Simulation summary

Within DFT (PBEsol), orthorhombic ZrO₂ (zirconia) (space group Pca2₁) is found to have a density of 6.070 g/cm³, a mean distance to the nearest neighbour of 2.068 Å, a lattice constant a of 5.258 Å, a lattice constant b of 5.054 Å, a lattice constant c of 5.074 Å and a shortest distance from Zr to another atom of 2.037 Å. When it is measured, a = 5.26, b = 5.068, c = 5.077 Å (diffraction, on the paper's own axes). When ZrO2 (phase not stated) is measured, the density is 5.8 g/cm³ (fused material).
cubic antiperovskite Ca₃NP was studied in DFT (PBEsol), where its density equals 2.694 g/cm³, its mean distance to the nearest neighbour equals 2.528 Å, its lattice constant a equals 4.670 Å and its mean distance from the Ca site to its 2 nearest neighbours equals 2.335 Å. Experiment gives Ca3NP (Pm-3m) a = 4.73 Å (diffraction).
Within DFT (r2SCAN), trigonal ThZr₂O₆ (space group P-31m) is found to have a density of 6.587 g/cm³, a mean distance to the nearest neighbour of 2.130 Å, a lattice constant a of 5.492 Å, a lattice constant c of 4.928 Å and a mean distance from the Zr site to its 6 nearest neighbours of 2.102 Å.
trigonal Al₃NAs₂ (space group P3m1) was studied in DFT (r2SCAN), where its density equals 3.697 g/cm³, its mean distance to the nearest neighbour equals 2.174 Å, its lattice constant a equals 3.715 Å, its lattice constant c equals 9.197 Å and its mean distance from the As site to its 4 nearest neighbours equals 2.377 Å.
tetragonal Sn₅Cu₃O₈ (space group P4mm) was studied in rVV10, where its density equals 5.655 g/cm³, its mean distance to the nearest neighbour equals 2.109 Å, its lattice constant a equals 3.884 Å, its lattice constant c equals 17.76 Å and its mean distance from the Cu site to its 2 nearest neighbours equals 1.998 Å.
hexagonal NdFeCuSi₃ (space group P-6m2) was studied in DFT (PBE), where its density equals 6.421 g/cm³, its mean distance to the nearest neighbour equals 2.527 Å, its lattice constant a equals 5.177 Å, its lattice constant c equals 3.876 Å and its mean distance from the Cu site to its 6 nearest neighbours equals 2.468 Å.
Within DFT (PBEsol), ScZrPd4 (space group F-43m) is found to have a density of 9.233 g/cm³, a mean distance to the nearest neighbour of 2.763 Å, a lattice constant a of 7.394 Å and a mean distance from the Pd site to its 6 nearest neighbours of 2.614 Å.
Within DFT (PBE), InGa4AlSb6 (space group P3m1) is found to have a density of 5.113 g/cm³, a mean distance to the nearest neighbour of 2.713 Å, a lattice constant a of 4.436 Å, a lattice constant c of 21.94 Å and a mean distance from the Sb site to its 4 nearest neighbours of 2.726 Å.
Within DFT (PBEsol), orthorhombic Al₄P₂NSb (space group Pmm2) is found to have a density of 3.389 g/cm³, a mean distance to the nearest neighbour of 2.180 Å, a lattice constant a of 3.663 Å, a lattice constant b of 7.870 Å, a lattice constant c of 5.196 Å and a mean distance from the N site to its 4 nearest neighbours of 1.979 Å.
4H-silicon (space group P6₃/mmc) was studied in DFT (PBEsol), where its density equals 2.332 g/cm³, its mean distance to the nearest neighbour equals 2.348 Å, its lattice constant a equals 3.832 Å, its lattice constant c equals 12.58 Å and its mean distance from the Si site to its 4 nearest neighbours equals 2.351 Å. In the lab, it shows a = 3.84, c = 12.59 Å (4H, single crystal, X-ray diffraction). In the lab, Si (amorphous) shows a density of 2.3 g/cm³ (298 K).
otavite (CdCO3) (space group R-3c) was studied in DFT (PBE), where its density equals 4.745 g/cm³, its mean distance to the nearest neighbour equals 1.507 Å, its lattice constant a equals 5.013 Å, its lattice constant c equals 16.63 Å and its mean distance from the Cd site to its 6 nearest neighbours equals 2.339 Å. Experimentally, it has a density of 5.0265 g/cm³ (calcite type (otavite), 299 K, X-ray diffraction) and a = 4.923, c = 16.287 Å (calcite type).
orthorhombic W₃Nb (space group Cmmm) was studied in DFT (PBEsol), where its density equals 16.64 g/cm³, its mean distance to the nearest neighbour equals 2.726 Å, its lattice constant a equals 3.173 Å, its lattice constant b equals 4.495 Å, its lattice constant c equals 9.016 Å and its mean distance from the Nb site to its 8 nearest neighbours equals 2.773 Å.
vacancy-ordered double perovskite cesium hexachlorogermanate (space group Fm-3m) was studied in DFT (PBE), where its density equals 3.083 g/cm³, its mean distance to the nearest neighbour equals 2.654 Å, its lattice constant a equals 10.59 Å and its mean distance from the Ge site to its 6 nearest neighbours equals 2.339 Å. Experiment gives it a density of 3.45 g/cm³ ((NH4)2PtCl6 type, single crystal) and a = 10.21 Å.
Within DFT (PBEsol), rhombohedral ordered GaP₀.₆As₀.₄ (space group R3m) is found to have a density of 4.658 g/cm³, a mean distance to the nearest neighbour of 2.372 Å, a lattice constant a of 3.906 Å, a lattice constant c of 47.86 Å and a mean distance from the Ga site to its 4 nearest neighbours of 2.393 Å.
beta-Sn3N4 (space group P63/m) was studied in DFT (PBEsol) (remark: doubtful), where its density equals 5.933 g/cm³. In the lab, Sn3N4 (γ, spinel, Fd-3m) shows a density of 7.42 g/cm³.
Within DFT (PBE), hexagonal ZrRuN₂ (space group P-6m2) is found to have a density of 8.196 g/cm³, a mean distance to the nearest neighbour of 2.228 Å, a lattice constant a of 3.143 Å, a lattice constant c of 5.217 Å and a mean distance from the Ru site to its 6 nearest neighbours of 2.220 Å.
BaCa4Si3 (space group P4/mmm) was studied in DFT (PBE), where its density equals 2.623 g/cm³, its mean distance to the nearest neighbour equals 2.991 Å, its lattice constant a equals 5.018 Å, its lattice constant c equals 9.603 Å and its mean distance from the Ca site to its 11 nearest neighbours equals 3.450 Å.
TiN (titanium nitride) (+3% biaxial strain in the (001) plane) was studied in DFT (PBE), where its density equals 5.118 g/cm³, its mean distance to the nearest neighbour equals 2.098 Å, its shortest distance from Ti to its first shell of neighbours equals 2.098 Å, its longest distance from Ti to its first shell of neighbours equals 2.187 Å and its strain normal to the (001) plane equals -1.215 %. Experimentally, unstrained TiN (face-centred cubic, Fm-3m) has a density of 5.43 g/cm³.
Within rev-vdW-DF2, tetragonal ordered CdTe₀.₅Se₀.₅ (space group P4/mmm) is found to have a density of 6.964 g/cm³, a mean distance to the nearest neighbour of 2.946 Å, a lattice constant a of 4.167 Å, a lattice constant c of 5.925 Å and a mean distance from the Cd site to its 6 nearest neighbours of 2.952 Å.
trigonal WTaSe₂Te₂ (space group P3m1) was studied in rev-vdW-DF2, where its density equals 9.078 g/cm³, its mean distance to the nearest neighbour equals 2.644 Å, its lattice constant a equals 3.488 Å, its lattice constant c equals 27.00 Å and its mean distance from the Ta site to its 6 nearest neighbours equals 2.693 Å.
Within PBE+D3(BJ), rock salt cadmium sulfide is found to have a density of 6.049 g/cm³, a mean distance to the nearest neighbour of 2.707 Å, a lattice constant a of 5.414 Å and a shortest distance from Cd to another atom of 2.707 Å. Measurements on it find a = 5.464 Å (powder). Measurements on CdS (hexagonal, P63mc) find a density of 4.82 g/cm³ (298 K).
tetragonal Na₄CaTe₂Cl₂ (space group I4/mmm) was studied in DFT (PBE), where its density equals 2.951 g/cm³, its mean distance to the nearest neighbour equals 2.841 Å, its lattice constant a equals 6.152 Å, its lattice constant c equals 13.62 Å and its mean distance from the Ca site to its 6 nearest neighbours equals 3.027 Å.
Within DFT (r2SCAN), orthorhombic HYO₂ (space group Pmn2₁) is found to have a density of 4.373 g/cm³, a mean distance to the nearest neighbour of 1.478 Å, a lattice constant a of 3.496 Å, a lattice constant b of 4.858 Å, a lattice constant c of 5.452 Å and a mean distance from the Y site to its 6 nearest neighbours of 2.297 Å.
Within DFT (PBE), HgZn2PAs (space group P4mm) is found to have a density of 6.483 g/cm³.